Calculated properties

## LiKTe (#129), +1% uniaxial strain along [001]
PBEsol results
lattice parameter a: 4.761 Å
unit cell dimension c: 7.723 Å
mass per unit volume: 3.294 g/cm^3
mean NN distance: 3.068 Å
minimum first-shell coordination distance d_min of Li: 2.841 Å
longest Li–neighbour distance in the first coordination sphere: 2.841 Å
expt.: unstrained LiKTe (P4/nmm): a = 4.839, c = 7.717 Å (diffraction)

## AlB2-type ScB2 (P6/mmm)
PBEsol results
lattice parameter a: 3.126 Å
unit cell dimension c: 3.484 Å
mass per unit volume: 3.749 g/cm^3
mean NN distance: 2.039 Å
expt.: a = 3.142, c = 3.508 Å (single crystal, 213 K, single-crystal X-ray diffraction), density = 3.642 g/cm³ (AlB2 type)

## Zr₂HfN₃ (#164)
PBEsol results
lattice parameter a: 3.205 Å
unit cell dimension c: 7.868 Å
mass per unit volume: 9.559 g/cm^3
mean NN distance: 2.254 Å

## zinc-blende InP (F-43m), +2% uniaxial strain along [111]
PBEsol results
lattice parameter a: 5.896 Å
mass per unit volume: 4.728 g/cm^3
mean NN distance: 2.548 Å
minimum first-shell coordination distance d_min of P: 2.548 Å
longest P–neighbour distance in the first coordination sphere: 2.567 Å
avg. transverse strain ε_T: -0.447 %
expt.: unstrained InP (F-43m): a = 5.86 Å (single crystal, 300 K); unstrained InP (cubic -43m, F-43m): density = 4787 kg/m³, or 4.787 g/cm³

## AlN, -1% biaxial strain in the (0001) plane
PBEsol results
lattice parameter a: 3.084 Å
unit cell dimension c: 5.018 Å
mass per unit volume: 3.294 g/cm^3
mean NN distance: 1.881 Å
minimum first-shell coordination distance d_min of Al: 1.881 Å
longest Al–neighbour distance in the first coordination sphere: 1.901 Å
expt.: unstrained AlN (point group 6mm, P63mc): density = 3.26 g/cm³; unstrained AlN (wurtzite, P63mc): a = 3.112, c = 4.981 Å

## B2 IrAl (Pm-3m), at 2 GPa
PBEsol results
lattice parameter a: 2.981 Å
mass per unit volume: 13.73 g/cm^3
mean NN distance: 2.582 Å
minimum first-shell coordination distance d_min of Al: 2.582 Å
longest Al–neighbour distance in the first coordination sphere: 2.582 Å
relative change in volume ΔV/V_0: -0.792 %
expt.: IrAl (Pm-3m) at ambient pressure: a = 2.988 Å (polycrystal, X-ray diffraction); IrAl (Pm-3m) at ambient pressure: density = 13.709 g/cm³ (X-ray)

## alpha-Ta₂C, at 3 GPa
PBEsol results
lattice parameter a: 3.084 Å
unit cell dimension c: 4.904 Å
mass per unit volume: 15.37 g/cm^3
mean NN distance: 2.171 Å
minimum first-shell coordination distance d_min of Ta: 2.171 Å
longest Ta–neighbour distance in the first coordination sphere: 2.171 Å
expt.: Ta2C (P-3m1) at ambient pressure: density = 15.04 g/cm³ (X-ray); Ta2C (anti-CdI2 type, P-3m1) at ambient pressure: a = 3.104, c = 4.939 Å (neutron powder diffraction)

## B2 CdAg, -2.4% uniaxial strain along [111]
r2SCAN results
lattice parameter a: 3.333 Å
mass per unit volume: 9.889 g/cm^3
mean NN distance: 2.826 Å
minimum first-shell coordination distance d_min of Ag: 2.826 Å
longest Ag–neighbour distance in the first coordination sphere: 2.906 Å
avg. transverse strain ε_T: 0.674 %
expt.: unstrained CdAg (cP2, Pm-3m): a = 3.332 Å (293 K)

## rock salt CaTe
PBEsol results
lattice parameter a: 6.300 Å
mass per unit volume: 4.455 g/cm^3
mean NN distance: 3.150 Å
average nearest-neighbor distance around Ca (CN = 6): 3.150 Å
expt.: a = 6.358 Å (cubic), density = 4.33 g/cm³ (B1)

## rock salt AgCl (#225), at 6 GPa
PBEsol results
lattice parameter a: 5.297 Å
mass per unit volume: 6.404 g/cm^3
mean NN distance: 2.649 Å
minimum first-shell coordination distance d_min of Ag: 2.649 Å
longest Ag–neighbour distance in the first coordination sphere: 2.649 Å
relative change in volume ΔV/V_0: -8.111 %
expt.: AgCl (chlorargyrite, Fm-3m) at ambient pressure: a = 5.549 Å; AgCl (chlorargyrite, rock salt, Fm-3m) at ambient pressure: density = 5.571 g/cm³ (299 K, X-ray diffraction)

## cubic Li₂S, -2.4% biaxial strain in the (111) plane
PBEsol results
lattice parameter a: 5.586 Å
mass per unit volume: 1.752 g/cm^3
mean NN distance: 2.405 Å
minimum first-shell coordination distance d_min of S: 2.405 Å
longest S–neighbour distance in the first coordination sphere: 2.460 Å
lattice strain perpendicular to the (111) planes: 1.083 %
expt.: unstrained Li2S (Fm-3m): density = 1.66 g/cm³; unstrained Li2S (fluorite, Fm-3m): a = 5.7 Å

## AlBAs₂ (#160), at 5 GPa
PBEsol results
lattice parameter a: 3.608 Å
unit cell dimension c: 18.39 Å
mass per unit volume: 4.508 g/cm^3
mean NN distance: 2.149 Å
minimum first-shell coordination distance d_min of B: 2.047 Å
longest B–neighbour distance in the first coordination sphere: 2.175 Å

## KYS2 (R-3m), +1.5% biaxial strain in the (0001) plane
PBEsol results
lattice parameter a: 4.051 Å
unit cell dimension c: 21.49 Å
mass per unit volume: 3.134 g/cm^3
mean NN distance: 2.855 Å
minimum first-shell coordination distance d_min of S: 2.751 Å
longest S–neighbour distance in the first coordination sphere: 2.751 Å
expt.: unstrained KYS2 (R-3m): a = 4.022, c = 21.884 Å (293 K, diffraction)

## YB6 (Pm-3m)
r2SCAN results
lattice parameter a: 4.089 Å
mass per unit volume: 3.734 g/cm^3
mean NN distance: 1.824 Å
expt.: a = 4.1 Å (single crystal, X-ray diffraction), density = 3.67 g/cm³ (CaB6 type)

## NiAs-type SnCu (P63/mmc), -2.4% biaxial strain in the (0001) plane
PBEsol results
lattice parameter a: 4.023 Å
unit cell dimension c: 5.060 Å
mass per unit volume: 8.533 g/cm^3
mean NN distance: 2.588 Å
minimum first-shell coordination distance d_min of Sn: 2.645 Å
longest Sn–neighbour distance in the first coordination sphere: 2.645 Å
expt.: unstrained SnCu (NiAs type, P63/mmc): a = 4.198, c = 5.096 Å

## GeC (#166)
PBEsol results
lattice parameter a: 3.229 Å
unit cell dimension c: 16.39 Å
mass per unit volume: 5.695 g/cm^3
mean NN distance: 1.779 Å
minimum first-shell coordination distance d_min of Ge: 2.001 Å
longest Ge–neighbour distance in the first coordination sphere: 2.001 Å

## WC-type MoP, -0.75% uniaxial strain along [1-100]
PBEsol results
lattice parameter a: 3.190 Å
unit cell dimension c: 3.178 Å
mass per unit volume: 7.488 g/cm^3
mean NN distance: 2.433 Å
minimum first-shell coordination distance d_min of P: 2.433 Å
longest P–neighbour distance in the first coordination sphere: 2.437 Å
expt.: unstrained MoP (P-6m2): density = 7.5 g/cm³; unstrained MoP (WC type, P-6m2): a = 3.23, c = 3.2 Å

## SiSn (P-6m2), -1.6% biaxial strain in the (0001) plane
r2SCAN results
lattice parameter a: 4.164 Å
unit cell dimension c: 7.032 Å
mass per unit volume: 4.617 g/cm^3
mean NN distance: 2.468 Å
minimum first-shell coordination distance d_min of Si: 2.362 Å
longest Si–neighbour distance in the first coordination sphere: 2.574 Å

## B2 YMg
PBEsol results
lattice parameter a: 3.759 Å
mass per unit volume: 3.539 g/cm^3
mean NN distance: 3.255 Å
expt.: a = 3.81 Å (diffraction)

## OsO₂ (#136), -3% biaxial strain in the (110) plane
PBEsol results
lattice parameter a: 4.426 Å
unit cell dimension c: 3.085 Å
mass per unit volume: 12.23 g/cm^3
mean NN distance: 1.916 Å
minimum first-shell coordination distance d_min of Os: 1.884 Å
longest Os–neighbour distance in the first coordination sphere: 1.984 Å
expt.: unstrained OsO2 (tetragonal, P42/mnm): a = 4.51, c = 3.19 Å, density = 11.37 g/cm³ (294 K)

## zinc blende BAs
PBEsol results
lattice parameter a: 4.774 Å
mass per unit volume: 5.232 g/cm^3
mean NN distance: 2.067 Å
minimum first-shell coordination distance d_min of As: 2.067 Å
longest As–neighbour distance in the first coordination sphere: 2.067 Å
expt.: a = 4.779 Å (powder, 300 K, X-ray diffraction), density = 5.22 g/cm³

## ZnHg₂Te₃ (#156)
r2SCAN results
lattice parameter a: 4.538 Å
unit cell dimension c: 11.16 Å
mass per unit volume: 7.090 g/cm^3
mean NN distance: 2.747 Å

## InScN₂ (#160)
PBEsol results
lattice parameter a: 3.489 Å
unit cell dimension c: 16.88 Å
mass per unit volume: 5.256 g/cm^3
mean NN distance: 2.104 Å

## ZnO (#216), at 6 GPa
PBEsol results
lattice parameter a: 4.494 Å
mass per unit volume: 5.954 g/cm^3
mean NN distance: 1.946 Å
minimum first-shell coordination distance d_min of O: 1.946 Å
longest O–neighbour distance in the first coordination sphere: 1.946 Å
relative change in volume ΔV/V_0: -3.677 %
expt.: ZnO (P63mc) at ambient pressure: density = 5.61 g/cm³ (theoretical density); ZnO (zinc blende, F-43m) at ambient pressure: a = 4.463 Å

## TiTaRu2 (P4/mmm)
r2SCAN results
lattice parameter a: 3.093 Å
unit cell dimension c: 6.283 Å
mass per unit volume: 11.91 g/cm^3
mean NN distance: 2.678 Å

## delafossite GaCuO₂ (#166), at 10 GPa
PBEsol results
lattice parameter a: 2.902 Å
unit cell dimension c: 17.02 Å
mass per unit volume: 6.633 g/cm^3
mean NN distance: 1.855 Å
minimum first-shell coordination distance d_min of O: 1.821 Å
longest O–neighbour distance in the first coordination sphere: 1.959 Å
expt.: GaCuO2 (R-3m) at ambient pressure: density = 6.034 g/cm³ (X-ray); GaCuO2 (delafossite, R-3m) at ambient pressure: a = 2.98 Å

## Al₅CuTa₂ (#123)
r2SCAN results
lattice parameter a: 3.804 Å
unit cell dimension c: 8.547 Å
mass per unit volume: 7.523 g/cm^3
mean NN distance: 2.690 Å

## ZnLa (#221)
PBEsol results
lattice parameter a: 3.689 Å
mass per unit volume: 6.755 g/cm^3
mean NN distance: 3.195 Å
minimum first-shell coordination distance d_min of Zn: 3.195 Å
longest Zn–neighbour distance in the first coordination sphere: 3.195 Å
expt.: a = 3.759 Å (CsCl type, 298 K)

## Cr3Si-type Nb₃Sb, at 3 GPa
PBEsol results
lattice parameter a: 5.210 Å
mass per unit volume: 9.406 g/cm^3
mean NN distance: 2.682 Å
minimum first-shell coordination distance d_min of Nb: 2.605 Å
longest Nb–neighbour distance in the first coordination sphere: 3.190 Å
relative change in volume ΔV/V_0: -1.539 %
expt.: Nb3Sb (Pm-3n) at ambient pressure: a = 5.26 Å (powder); Nb3Sb (β-W, Pm-3n) at ambient pressure: density = 9.126 g/cm³

## Al (Fm-3m)
PBEsol results
lattice parameter a: 4.013 Å
mass per unit volume: 2.772 g/cm^3
mean NN distance: 2.838 Å
minimum first-shell coordination distance d_min of Al: 2.838 Å
longest Al–neighbour distance in the first coordination sphere: 2.838 Å
expt.: a = 4.05 Å (99.971% purity), density = 2.7 g/cm³ (cast)

## K₂S (#225), at 1.5 GPa
PBEsol results
lattice parameter a: 7.158 Å
mass per unit volume: 1.996 g/cm^3
mean NN distance: 3.100 Å
minimum first-shell coordination distance d_min of K: 3.100 Å
longest K–neighbour distance in the first coordination sphere: 3.100 Å
relative change in volume ΔV/V_0: -6.128 %
expt.: K2S (C1 (antifluorite), Fm-3m) at ambient pressure: density = 1.805 g/cm³; K2S (fluorite, Fm-3m) at ambient pressure: a = 7.39 Å (X-ray diffraction)

## nickeline (NiAs) (P63/mmc), +2% biaxial strain in the (11-20) plane
PBEsol results
lattice parameter a: 3.632 Å
unit cell dimension c: 5.040 Å
mass per unit volume: 7.882 g/cm^3
mean NN distance: 2.424 Å
minimum first-shell coordination distance d_min of Ni: 2.424 Å
longest Ni–neighbour distance in the first coordination sphere: 2.520 Å
expt.: unstrained NiAs (NiAs type, P63/mmc): density = 7.77 g/cm³ (X-ray density); unstrained NiAs (nickeline, P63/mmc): a = 3.602, c = 5.009 Å